First-principles data

| Formula | Space group | Functional | Result | experiment |
|---|---|---|---|---|
| Eu2GdO2Cl3 | #12 | PBE | magnetic moment per atom 0.88 μB per atom | - |
| GdZnAsO | #129 | r2SCAN | magnetic moment per atom 0.00 μB per atom | - |
| tetragonal Ba2CaReO6 | - | PBE | atomic volume 15.0 A^3/atom | volume = 14.56 Å³/atom (diffraction) |
| Pb2TeO5 | #15 | r2SCAN | mass density 8.70 g cm⁻³; energy above the convex hull of competing phases -29 meV/atom; crystal binding energy relative to isolated atoms 4.02 eV per atom | density = 8.806 g/cm³ (ottoite, calculated from X-ray cell) |
| YC7I2 | #12 | r2SCAN | mass density 3.98 g cm⁻³; energy above the convex hull of competing phases 49 meV/atom; crystal binding energy relative to isolated atoms 6.44 eV per atom; density of states at the Fermi energy 0.13 per eV per atom | - |
| LiRhGa2 | Fm-3m | PBEsol | electron-phonon-coupling-weighted log-average phonon energy 10.8 meV; clean-limit London penetration depth 35 nm; ξ_0 (clean limit) 195 nm; spread of SC gap Δ(k) over the FS 48 %; λ⟨ω²⟩ 170 meV² | - |
| Mn2FeCl6 | Pbcn | r2SCAN+U+rVV10 | magnetic moment per atom 0.00 μB per atom | - |
| Nb4Ni6Sn5 | #82 | PBE | mass density 8.03 g cm⁻³; energy above the convex hull of competing phases 10 meV/atom; crystal binding energy relative to isolated atoms 5.05 eV per atom; density of states at the Fermi energy 0.22 per eV per atom | - |
| ScIrAl | #62 | r2SCAN | magnetic moment per atom 0.00 μB per atom | - |
| Bi2O3 | #62 | r2SCAN+D4 | atomic volume 16.2 A^3/atom | Bi2O3 (P-421c): volume = 16.91 Å³/atom (diffraction) |
| δ-MoN | P63mc | PBE | magnetic moment per atom 0.00 μB per atom | - |
| GdCdAlTiO6 | Pc | r2SCANh | computed energy gap 4.47 eV | - |
| CsTl2O2F3 | #166 | r2SCAN+rVV10 | atomic volume 19.1 A^3/atom | - |
| NbNiAl | #63 | PBE | formation energy -0.46 eV per atom | - |
| Rb2LiTaO4 | Cmc21 | r2SCAN+rVV10 | magnetic moment per atom 0.00 μB per atom | - |
| Li4AgFeCl8 | #12 | r2SCAN+U | atomic volume 19.5 A^3/atom | - |